## CdMg3SSeTe2 (Cm), pressurized to 4 GPa
DFT-r2SCAN results
lattice constant a: 8.549 Å
lattice constant b: 8.558 Å
lattice constant c: 7.315 Å
density: 4.216 g/cm³
mean distance to the nearest neighbour: 2.519 Å
shortest distance from Mg to its first shell of neighbours: 2.416 Å

## Al3C2NTi6 (Cm), under biaxial strain of +2.4% in the (010) plane
DFT-r2SCAN results
lattice constant a: 5.366 Å
lattice constant b: 8.991 Å
lattice constant c: 7.242 Å
density: 3.984 g/cm³
mean distance to the nearest neighbour: 2.297 Å
shortest distance from C to its first shell of neighbours: 2.093 Å

## Zr5AlC2 (P-6m2)
DFT-r2SCAN results
lattice constant a: 3.304 Å
lattice constant c: 15.32 Å
density: 5.814 g/cm³
mean distance to the nearest neighbour: 2.515 Å

## IrO2 (P4_2/mnm), under biaxial strain of -1.2% in the (110) plane
DFT-r2SCAN results
lattice constant a: 4.476 Å
lattice constant c: 3.124 Å
density: 11.90 g/cm³
mean distance to the nearest neighbour: 1.948 Å
shortest distance from Ir to its first shell of neighbours: 1.932 Å
longest distance from Ir to its first shell of neighbours: 1.988 Å
experiment: unstrained IrO2 (rutile, P42/mnm): a = 4.499, c = 3.155 Å; unstrained IrO2 (tetragonal, P42/mnm): density 11.72 g/cm³

## rocksalt MgSe, -1.5% [111] uniaxial strain
DFT-r2SCAN results
lattice constant a: 5.448 Å
density: 4.242 g/cm³
mean distance to the nearest neighbour: 2.724 Å
shortest distance from Se to its first shell of neighbours: 2.724 Å
longest distance from Se to its first shell of neighbours: 2.724 Å
mean transverse strain: 0.324 %
experiment: unstrained MgSe (NaCl type, Fm-3m): a = 5.451 Å; unstrained MgSe (rock salt, Fm-3m): density 4.2 g/cm³

## CLaSi2V2 (P4/mmm)
DFT-r2SCAN results
lattice constant a: 4.075 Å
lattice constant c: 5.582 Å
density: 5.535 g/cm³
mean distance to the nearest neighbour: 2.327 Å

## O2SSc2 (P-3m1)
DFT-r2SCAN results
lattice constant a: 3.532 Å
lattice constant c: 6.257 Å
density: 3.783 g/cm³
mean distance to the nearest neighbour: 2.228 Å

## CaSbSr (I4/mmm)
DFT-r2SCAN results
lattice constant a: 4.892 Å
lattice constant c: 17.34 Å
density: 3.993 g/cm³
mean distance to the nearest neighbour: 3.351 Å
mean distance from Sr to its 13 nearest neighbours: 3.882 Å

## CsKMg4Rb2Sb4 (I4mm)
DFT-r2SCAN results
lattice constant a: 6.908 Å
lattice constant c: 17.30 Å
density: 3.729 g/cm³
mean distance to the nearest neighbour: 3.190 Å

## As2SSc3 (P-3m1), under biaxial strain of +2.4% in the (0001) plane
DFT-r2SCAN results
lattice constant a: 3.907 Å
lattice constant c: 9.172 Å
density: 4.339 g/cm³
mean distance to the nearest neighbour: 2.715 Å
shortest distance from S to its first shell of neighbours: 2.724 Å
longest distance from S to its first shell of neighbours: 2.724 Å

## CaO4W (I4_1/a)
DFT-r2SCAN results
lattice constant a: 5.243 Å
lattice constant c: 11.34 Å
density: 6.135 g/cm³
mean distance to the nearest neighbour: 1.897 Å
mean distance from Ca to its 8 nearest neighbours: 2.453 Å
experiment: a = 5.243, c = 11.376 Å (scheelite, single crystal, single-crystal X-ray diffraction), density 6.12 g/cm³ (scheelite, X-ray density)

## Al2S3 (Cm)
r2SCAN+D3(BJ) results
lattice constant a: 6.157 Å
lattice constant b: 3.556 Å
lattice constant c: 8.880 Å
density: 2.565 g/cm³
mean distance to the nearest neighbour: 2.268 Å
mean distance from S to its nearest neighbour: 2.269 Å
experiment: Al2S3 (wurtzite): density 2550 kg/m³

## CdGeLi2Se2Te2 (C2)
DFT-r2SCAN results
lattice constant a: 13.42 Å
lattice constant b: 6.050 Å
lattice constant c: 6.022 Å
density: 4.596 g/cm³
mean distance to the nearest neighbour: 2.508 Å
β of the conventional cell: 115.2 °

## MnP-type NiSi (Pnma)
DFT-r2SCAN results
lattice constant a: 5.088 Å
lattice constant b: 3.365 Å
lattice constant c: 5.559 Å
density: 6.056 g/cm³
mean distance to the nearest neighbour: 2.263 Å
shortest distance from Ni to its first shell of neighbours: 2.263 Å
experiment: a = 5.18, b = 3.34, c = 5.62 Å (diffraction, on the paper's own axes), density 5.86 g/cm³ (B31 (MnP type))

## AtH2Li3 (I4/mmm)
DFT-r2SCAN results
lattice constant a: 4.078 Å
lattice constant c: 11.12 Å
density: 4.180 g/cm³
mean distance to the nearest neighbour: 2.262 Å
mean distance from Li to its 2 nearest neighbours: 2.141 Å

## PbRh2Sn3 (Fmm2), pressurized to 12 GPa
DFT-r2SCAN results
lattice constant a: 5.602 Å
lattice constant b: 9.018 Å
lattice constant c: 8.869 Å
density: 11.40 g/cm³
mean distance to the nearest neighbour: 2.737 Å
shortest distance from Sn to its first shell of neighbours: 2.722 Å